Computed values

Task: estimate the HSE06 result for Ba2PrTaO6 (space group R-3) (remark: 4f levels left out).
Answer: calculated band gap Eg 5.1 eV

Q: What does r2SCAN give for NiS4Tb5 (space group C2/m) (remark: 4f levels left out)?
A: The calculated band gap Eg is 0.0 eV.

Q: What does DD-RSH-CAM with spin-orbit coupling give for Cu2In2S5Zn (space group Cm)?
A: The calculated band gap Eg is 1.7 eV.

Q: What does HSE06 give for Cu3Se4V (space group I-42m)?
A: The calculated band gap Eg is 0.6 eV.

Task: estimate the HSE06 result for Fe19Si12O48 (space group P-1).
Answer: calculated band gap Eg 0.6 eV

Q: What does r2SCAN give for CuPt2Ti (space group Pmmn)?
A: The calculated band gap Eg is 0.0 eV.

Q: What does HSE06 give for O7Pb2Tb2 (space group Fd-3m) (remark: 4f levels left out)?
A: The calculated band gap Eg is 2.3 eV.

Q: What does r2SCAN+rVV10 give for GeI2 (space group R-3m)?
A: The calculated band gap Eg is 2.2 eV.
As measured, GeI2 (P-3m1) has a band gap of 2.59 eV (optical measurement).

Q: What does G0W0 with spin-orbit coupling give for BaMgO8Si2Sr2 (space group P-3m1)?
A: The calculated band gap Eg is 7.8 eV.

Q: What does HSE06 give for AsSe2 (space group C2/m)?
A: The calculated band gap Eg is 0.7 eV.

Task: estimate the HSE06 result for Pb8In15AlO40 (space group Cm).
Answer: calculated band gap Eg 1.7 eV

Q: What does DD-RSH-CAM with spin-orbit coupling give for F6HfRb2 (space group P-3m1)?
A: The calculated band gap Eg is 13.8 eV.

Q: What does r2SCAN+U give for Co2LaO8Sr3 (space group Amm2)?
A: The calculated band gap Eg is 0.8 eV.

Task: estimate the GW (G₀W₀@r2SCAN) result for Na4O4Si (space group P-1).
Answer: calculated band gap Eg 6.8 eV

Q: What does r2SCAN+rVV10 give for Br6GdLi3 (space group C2)?
A: The calculated band gap Eg is 3.4 eV.

Q: What does HSEsol give for Ag8Cd15Ga8S32Sn (space group P1)?
A: The calculated band gap Eg is 1.5 eV.